Simulation summary

With PBEsol, we obtain for Sr2VMnO6 [P4/mmm] a volume of 11 Å³/atom.

With PET-OMat-S (machine-learned potential), we obtain for OsSi [Pm-3m] a volume of 13 Å³/atom. When OsSi (P213) is measured, the volume is 13.22 Å³/atom (diffraction).

With PBEsol, we obtain for K3W4O12 [Im-3m] (at 12 GPa) a volume of 12 Å³/atom.

Calculations on Al$_{12}$W [Im$\bar{3}$] with PBEsol yield a volume of 16 Å³/atom.

With MACE-MPA-0 (machine-learned potential), we obtain for RuZrSrBaO$_{6}$ [Pmmm] a volume of 14 Å³/atom.

Calculations on C15 Co$_{2}$Ti [Fd$\bar{3}$m] with EAM (force field) yield a volume of 13 Å³/atom. Experiment gives it a volume of 12.55 Å³/atom (diffraction).

Calculations on MgRbHBr$_{2}$ [Pmmm] with PBEsol yield a volume of 24 Å³/atom.

With MACE-MPA-0+D3(BJ) (machine-learned potential), we obtain for α-rhodium(III) oxide (under biaxial strain of +1% in the (10$\bar{1}$0) plane) a volume of 11 Å³/atom.

With MACE-MPA-0 (machine-learned potential), we obtain for SiGe [P3m1] (1 GPa) a volume of 22 Å³/atom.

With PBEsol, we obtain for Ti$_{2}$ZrBa$_{3}$O$_{9}$ [Cmm2] (5 GPa) a volume of 13 Å³/atom.

Calculations on L12 Pt$_{3}$Y with PET-OMat-S (machine-learned potential) yield a volume of 17 Å³/atom. In experiments on it, the volume is 16.84 Å³/atom (diffraction).

Calculations on Hf$_{2}$PbBaO$_{6}$ [P4/mmm] with r2SCAN yield a volume of 14 Å³/atom.